DFT results

| compound | space group | case | functional | result | measured |
|---|---|---|---|---|---|
| NiSiO₃ | C2/c | - | HSE06 | calculated electronic band gap 4.89 eV | - |
| Y₂CuTe | Cmcm | - | r²SCAN+rVV10 | formation energy of the most stable exchange antisite pair 1.26 eV | - |
| LuGa₃₁O₄₈ | R3 | - | B3LYP | total magnetic moment per atom 0.00 μB/atom | - |
| ordered YBi₂Ta₀.₇₅Nb₀.₂₅O₇ | P2/m | - | r²SCANh | volume 14.0 Å^3/atom | - |
| Sr3CaTi4O12 | Pm | - | r2SCAN | mass per unit volume 4.83 g/cm³; E_hull (compound itself excluded from the hull) 10 meV per atom; atomization energy per atom 6.46 eV atom⁻¹ | - |
| Cu2Ag | I4/mmm | (001) surface | RPBE | surface energy σ 0.62 J/m2 | - |
| Cu₁₆Hg₆InGe₈SbS₃₂ | Cm | no spin | r²SCANh | volume 20.1 Å^3/atom | - |
| cubic Hf3N4 | I-43d | - | r²SCANh | volume 10.7 Å^3/atom | volume 10.75 Å³/atom (diffraction) |